{"formula": "Ta₂N (tantalum heminitride)", "sg": "P-31m, #162", "xc": "GGA-PBEsol", "formation energy [eV/atom]": -1.1, "measured": "formation enthalpy = -270.7 kJ/mol (298.15 K, combustion bomb calorimetry)"}
{"formula": "Sc₃Mg₃In₂", "sg": "P4/mmm, #123", "xc": "r²SCAN", "specific surface energy of the easiest face in its most favourable termination [J/m2]": 0.72, "work function of the most stable termination of the lowest-energy surface [eV]": 3.21}
{"formula": "MgCoGe₂O₆ (010)", "sg": "C2/c, #15", "xc": "r2SCAN+U", "E_ads(H) on an anion [eV]": 0.77}
{"formula": "BaAg3Al5", "sg": "Cmcm", "xc": "r²SCAN", "formation energy [eV/atom]": -0.2}
{"formula": "Mg₂ZnO₃", "sg": "P-3m1, #164", "case": "Na at an interstitial site (Naᵢ)", "xc": "r2SCAN, against HSE06's band edges", "donor ionisation energy (E_C − E_D) [eV]": 1.16, "deepest defect level measured from the nearest band edge [eV]": 1.16}
{"formula": "cubic antiperovskite Mg₃SbN", "xc": "HSE", "formation energy [eV/atom]": -0.7}
{"formula": "EuNiSi₃", "sg": "I4mm, #107", "xc": "r²SCAN", "maximum local magnetic moment [μ_B]": 6.66, "μ_0M [T]": 0.96, "absolute value of the spin polarization at E_F [%]": 30, "energy gain of the FM state over the most stable alternative spin configuration [meV per magnetic atom]": 5}
{"formula": "Li5YS4", "sg": "Immm", "case": "(011) surface", "xc": "r²SCAN", "surface formation energy [J/m2]": 0.3}
{"formula": "In₂SbP", "sg": "I-42d, #122", "xc": "a search for surface states (r2SCAN)", "remark": "may differ on a face or cut of like energy; a narrow gap among heavy atoms, without spin-orbit coupling", "computed extent of unoccupied surface states into the band gap [eV]": 0.00, "computed extent of occupied surface states into the band gap [eV]": 0.00, "computed energy range of the band gap covered by surface states [eV]": 0.00}
{"formula": "Ca2ZrO3", "sg": "Immm", "xc": "r²SCAN", "modulus of rigidity [GPa]": 94, "Young's modulus [GPa]": 233}
{"formula": "Hf₆Al₂N", "sg": "Fm-3m, #225", "case": "chromium dissolved at low concentration", "xc": "r²SCAN", "dissolution energy of chromium [eV]": 0.38, "dissolution energy of chromium at saturation [eV]": 0.38, "V(cell with one Cr solute) − V(pristine cell) [Å^3]": 0.7}
{"formula": "La₁₇TmBi₆O₃₆", "sg": "P1, #1", "xc": "r2SCANh", "volume per atom [A^3/atom]": 18}